Task: estimate the r2SCAN result for La2PtAg (P4/mmm, tetragonal).
Answer: V/N 26 Å3/atom

Task: estimate the rVV10 result for ZnAl2GeO6 (P-3m1).
Answer: V/N 11 Å3/atom

Q: What does r2SCAN give for Ag3Pd (Pm-3m, cubic)?
A: The V/N is 17 Å3/atom.

Task: estimate the mBEEF result for FeIr7 (Fm-3m, cubic) (remark: not the ground state).
Answer: V/N 13 Å3/atom

Q: What does r2SCAN give for Ca3LaFe4C4 (I4mm) (-1% biaxial strain in the (100) plane)?
A: The V/N is 16 Å3/atom.

In the lab, NaGa4 (I4/mmm) shows a volume of 19.96 Å³/atom (diffraction).
Q: What does MS-B86bl give for NaGa4 (I4/mmm, tetragonal)?
A: The V/N is 20 Å3/atom.

Q: What does PBEsol give for Pb2CuZnO4 (P4/mmm, tetragonal)?
A: The V/N is 16 Å3/atom.

When Rb2SnCl6 (Fm-3m) is measured, the volume is 28.94 Å³/atom (diffraction).
Q: What does r2SCAN give for vacancy-ordered double perovskite Rb2SnCl6?
A: The V/N is 29 Å3/atom.

Q: What does rev-vdW-DF2 give for Ba2CuPdSn6 (Amm2, orthorhombic)?
A: The V/N is 28 Å3/atom.

Task: estimate the LDA result for NaBrCl2 (R-3m, rhombohedral).
Answer: V/N 24 Å3/atom

Measurements on SrZn2 (Imma) find a volume of 24.28 Å³/atom (diffraction).
Task: estimate the SevenNet-0 (machine-learned potential) result for SrZn2 (Cmmm) (remark: doubtful: the cell's symmetry or starting geometry may have kept it from a lower structure).
Answer: V/N 26 Å3/atom

Experimentally, Sc2PbS4 (Pnma) has a volume of 21.40 Å³/atom (diffraction).
Task: estimate the r2SCAN+D3(BJ) result for Sc2PbS4 (R-3m).
Answer: V/N 26 Å3/atom

Q: What does MACE-MPA-0 (machine-learned potential) give for InGa3AsBi3 (Amm2)?
A: The V/N is 32 Å3/atom.

Q: What does BEEF-vdW give for Si4C3Ge (P-43m) (-0.5% biaxial strain in the (001) plane)?
A: The V/N is 13 Å3/atom.

Experimentally, In (I4/mmm) has a volume of 26.14 Å³/atom (diffraction).
Task: estimate the SevenNet-l3i5 (machine-learned potential) result for In (Cmcm) (remark: doubtful: it relaxed to a cell whose proportions differ from the given one's by over 8%).
Answer: V/N 28 Å3/atom

Q: What does optPBE-vdW give for W4S7Se (Cm, monoclinic)?
A: The V/N is 19 Å3/atom.

Task: estimate the MACE-MPA-0 (machine-learned potential) result for Ba2Au3 (R-3m, rhombohedral).
Answer: V/N 33 Å3/atom

Task: estimate the r2SCAN result for Hf2AlC (R-3m, rhombohedral).
Answer: V/N 17 Å3/atom

Q: What does r2SCAN give for InAl4As3Sb2 (Imm2, orthorhombic)?
A: The V/N is 27 Å3/atom.

Q: What does r2SCAN give for La3Te2S (P-3m1, trigonal)?
A: The V/N is 31 Å3/atom.

Q: What does PET-MAD-S 1.6+D3(BJ) (machine-learned potential) give for Mg2SeTe (R3m, rhombohedral)?
A: The V/N is 29 Å3/atom.

Task: estimate the r2SCAN+SOC result for CaZnAl (P-62m, hexagonal).
Answer: V/N 21 Å3/atom

Q: What does optB88-vdW give for Tl2Ga3P3S3 (Pm, monoclinic)?
A: The V/N is 24 Å3/atom.

Task: estimate the Stillinger-Weber (force field) result for HgZn4Te4S (I-4, tetragonal).
Answer: V/N 27 Å3/atom